With PBE0, we obtain for neutral As on the In site (site 3 of 4) in orthorhombic In₄Al₂P₃As₃ (#25) (24 atoms per supercell) a calculated widest gap near the Fermi level of 1.275 eV and a calculated gap between filled and empty levels of 1.275 eV.

Calculations on monoclinic barium carbonate with evGW0@PBEsol yield a calculated widest gap near the Fermi level of 6.763 eV and a calculated gap between filled and empty levels of 6.763 eV.

Calculations on As incorporated on the S sublattice in rhombohedral NaIrS₂ (#166) (1/26 substitution) with PBEsol (remark: doubtful: the moment doesn't fit the electron count, so bands are partly filled on this k-mesh) yield a calculated widest gap near the Fermi level of 0.824 eV and a calculated gap between filled and empty levels of 0.000 eV.

With HSE06, we obtain for Cu incorporated on the B sublattice in wurtzite boron nitride (1/24 substitution) a calculated widest gap near the Fermi level of 4.620 eV, a calculated gap between filled and empty levels of 0.951 eV, a net spin moment of the cell of 2 μB and a largest spin moment on one atom of 0.821 μB. Experimentally, undoped BN (hexagonal, P63/mmc) has a band gap of 5.9 eV.

With HSE06, we obtain for a neutral Br vacancy in trigonal Cs₂SrMnBr₆ (#164) (30 atoms per supercell) (remark: doubtful: the run may have ended in a false, metastable or unconverged electronic or spin state) a calculated widest gap near the Fermi level of 3.701 eV, a calculated gap between filled and empty levels of 0.032 eV, a net spin moment of the cell of 14.04 μB and a largest spin moment on one atom of 4.660 μB.

Calculations on Zn substituting for Nb in ilmenite-type LiNbO3 (R-3) (12.5% Zn) with HSE06 (remark: doubtful) yield a calculated widest gap near the Fermi level of 2.596 eV. Experiment gives undoped LiNbO3 (R3c) a band gap of 3.97 eV (optical absorption edge).

Calculations on trigonal Ac₂NOCl (#156) with PBEsol yield a calculated widest gap near the Fermi level of 1.666 eV and a calculated gap between filled and empty levels of 1.666 eV.

Calculations on a neutral F interstitial in tetragonal TiV₂MoO₁₀ (#75) (28 atoms per supercell) with LC-ωPBE (remark: doubtful) yield a calculated widest gap near the Fermi level of 6.428 eV.

With HSE06, we obtain for rhombohedral Ba₂AgO₆I (#148) a calculated widest gap near the Fermi level of 1.940 eV and a calculated gap between filled and empty levels of 1.940 eV.

With HLE17, we obtain for a neutral O vacancy (next to 1 In and 2 Sn) in monoclinic In₂Ga₂SnO₈ (#12) (39 atoms per supercell) a calculated widest gap near the Fermi level of 2.062 eV and a calculated gap between filled and empty levels of 2.062 eV.

Calculations on P incorporated on the vanadium sublattice in dreyerite (bismuth orthovanadate) (25% P doping) with HSE06 yield a calculated widest gap near the Fermi level of 4.114 eV and a calculated gap between filled and empty levels of 4.114 eV.

With M08-HX, we obtain for zinc-blende mercuric selenide (#216) a calculated widest gap near the Fermi level of 2.151 eV and a calculated gap between filled and empty levels of 2.151 eV. In the lab, it shows a band gap of 0.0 eV (zero-gap material).

With LDA, we obtain for trigonal GaAl₂PAs₂ (#156) a calculated widest gap near the Fermi level of 1.016 eV and a calculated gap between filled and empty levels of 1.016 eV.

Calculations on zinc-blende aluminium nitride with LDA yield a calculated widest gap near the Fermi level of 3.239 eV and a calculated gap between filled and empty levels of 3.239 eV. Experiment gives it a band gap of 5.34 eV (zincblende).

With BEEF-vdW, we obtain for Ru incorporated on the Zn sublattice in orthorhombic zinc silicon nitride (25% Ru doping) a calculated widest gap near the Fermi level of 0.722 eV and a calculated gap between filled and empty levels of 0.000 eV.

Calculations on Cr incorporated on the Al sublattice (6-fold site) in theta-aluminium oxide (#12) (1/12 substitution) with r2SCAN+rVV10 yield a calculated widest gap near the Fermi level of 3.577 eV and a calculated gap between filled and empty levels of 3.577 eV. In experiments on undoped Al2O3 (θ, C2/m), the band gap is 7.4 eV.